- B1 In1 N2 (space group Aem2): r²SCAN+rVV10 cell volume per atom 11.2 Å³ per atom
- Al2 Cu1 Ni1 (space group Fm-3m): EAM (force field) cell volume per atom 13.7 Å³ per atom
- Ga2TeSe (space group P-6m2), at 4 GPa: PBE+D3(BJ) cell volume per atom 24.5 Å³ per atom
- Si2 Sn1 (space group P3m1): PET-OMat-S (machine-learned potential) cell volume per atom 25.1 Å³ per atom
- Si5 Sn1 (space group P21/m), ε_biax = +2% in the (001) plane: GFN1-xTB (tight binding) cell volume per atom 24.0 Å³ per atom
- P1 Sb1 Sc1 V1 (space group P63mc), pressure: 15 GPa: PET-MAD-S 1.6 (machine-learned potential) cell volume per atom 16.5 Å³ per atom
- Nb1 O10 Ta2 V1 (space group Pm): r2SCAN cell volume per atom 13.5 Å³ per atom
- Ge3Si2C (space group P3m1), -1.5% biaxial strain in the (0001) plane: PBE cell volume per atom 18.4 Å³ per atom
- Hf1 O5 W1 (space group I4mm): PBEsol cell volume per atom 19.2 Å³ per atom
- Al1 Mo1 N2 (space group P-3m1), pressure: 3 GPa: PET-MAD-S 1.6 (machine-learned potential) cell volume per atom 9.1 Å³ per atom
- chalcopyrite CdSiAs2: LDA cell volume per atom 23.2 Å³ per atom
- TaSnSe4 (space group P2/m): LDA cell volume per atom 23.6 Å³ per atom
- Cd5 Se1 Te4 (space group R3m): PBE cell volume per atom 35.2 Å³ per atom
- Al1 Ga3 N4 (space group P-43m): PET-OMat-S (machine-learned potential) cell volume per atom 11.5 Å³ per atom
- Cr2 Fe2 Ti1 Zr1 (space group Amm2), ε_biax = -1% in the (010) plane: PET-OMat-S (machine-learned potential) cell volume per atom 13.5 Å³ per atom
- Cd2 S4 Se1 Zn3 (space group R3m), ε_biax = -1.2% in the (0001) plane: PBEsol cell volume per atom 21.6 Å³ per atom
- Cu1 In1 Se2 (space group R3m), ε_[11-20] = +2%, uniaxial: PBEsol cell volume per atom 24.1 Å³ per atom [observed: unstrained Cu1 In1 Se2 (I-42d): volume 24.26 Å³/atom (diffraction)]
- Fe2CoNi (space group Pmmm), +0.5% uniaxial strain along [010]: PBEsol cell volume per atom 10.9 Å³ per atom
- Br2 K5 N1 (space group P4/mmm), pressure: 0.5 GPa: PET-OMat-S (machine-learned potential) cell volume per atom 33.4 Å³ per atom
- Ge3 Sn1 (space group P-4m2): r2SCAN cell volume per atom 25.8 Å³ per atom
- Al1 O4 V2 (space group Imma): SevenNet-0 (machine-learned potential) cell volume per atom 10.8 Å³ per atom [observed: Al1 O4 V2 (Fd-3m): volume 9.82 Å³/atom (diffraction)]
- SnSiO4 (space group Cmmm): LDA cell volume per atom 9.9 Å³ per atom
- Ni3 Pt1 Si4 (space group Pm), ε_biax = -1% in the (001) plane: PBEsol cell volume per atom 12.5 Å³ per atom
- La5YO9 (space group R3): PBE cell volume per atom 16.1 Å³ per atom
- C2 Si1 Ta1 (space group P3m1): PBEsol cell volume per atom 12.1 Å³ per atom
- Hf1 Nb2 O6 (space group C222): PET-OMat-S (machine-learned potential) cell volume per atom 24.5 Å³ per atom
- ZrTa2TiSi4 (space group Pmmm), at 1.5 GPa: PET-OMat-S (machine-learned potential) cell volume per atom 16.0 Å³ per atom
- W2Re2SSe7 (space group Pm): rVV10 cell volume per atom 20.9 Å³ per atom
- CsCl-type MgPd: r2SCAN cell volume per atom 15.8 Å³ per atom [observed: volume 15.19 Å³/atom (diffraction)]
- spinel CdAl2S4: SCAN cell volume per atom 19.4 Å³ per atom [observed: CdAl2S4 (I-4): volume 22.82 Å³/atom (diffraction)]
- Cd1 Hg1 Se1 Te1 (space group Pmm2): PBE cell volume per atom 33.2 Å³ per atom
- rock-salt LaTe: MACE-MPA-0 (machine-learned potential) cell volume per atom 34.1 Å³ per atom [observed: volume 33.11 Å³/atom (diffraction)]